Computed values

[PBEsol0] Hf3 O8 Sn1 (P4/mmm), on the lattice of Hf3GeO8: computed energy band gap = 3.93 eV
[rSCAN] Cr2 P4 Ta1 W1 (Amm2), at 6 GPa: computed energy band gap = 0.00 eV
[HSE03] NaCl-type LiH: computed energy band gap = 3.77 eV
[DFT-PBEsol] κ-Al2O3, +2% biaxial strain in the (001) plane: computed energy band gap = 4.58 eV; vs measured: unstrained Al2O3 (phase not stated): band gap 8.86 eV
[hybrid DFT (HSE06)] Cd4 S1 Se1 Te2 (P3m1): computed energy band gap = 1.05 eV
[DFT-PBEsol] Ge3 Mo1 Si5 W3 (P4mm), +2.4% biaxial strain in the (001) plane, other dimensions held: computed energy band gap = 0.00 eV
[DFT-PBEsol] Bi1 La1 O6 Ti2 (P4/mmm), at 4 GPa: computed energy band gap = 0.00 eV
[PBE+D3] Ba1 Sb2 (P6/mmm): computed energy band gap = 0.00 eV
[hybrid DFT (HSE06)] Pt1 S4 Sn1, ultrathin sheet, +2% uniaxial strain along a shortest lattice vector: computed energy band gap = 2.22 eV
[DFT-PBEsol] Ge1 Sc1 (Cmcm), +1% biaxial strain in the (100) plane, other dimensions held: computed energy band gap = 0.00 eV
[DFT (r2SCAN)] TiWCo6 (P4/mmm), +2.25% biaxial strain in the (001) plane: computed energy band gap = 0.00 eV
[hybrid DFT (HSE06)] ordered Na0.5Li0.5S (P63/mmc), +0.75% biaxial strain in the (0001) plane: computed energy band gap = 2.07 eV
[PW91] HfSnSi2O8 (I-4m2), -1.5% biaxial strain in the (001) plane: computed energy band gap = 3.15 eV
[HSE06@PBE] Ag3 P1 S3 (R3c): computed energy band gap = 2.05 eV
[GW (G0W0@PBE)] Li2 O1 (Pn-3m): computed energy band gap = 4.60 eV; vs measured: Li2 O1 (Fm-3m): optical gap 6.6 eV (optical absorption)
[DFT (r2SCAN)] Al2 Ni1 Pt1 (P4/mmm): computed energy band gap = 0.00 eV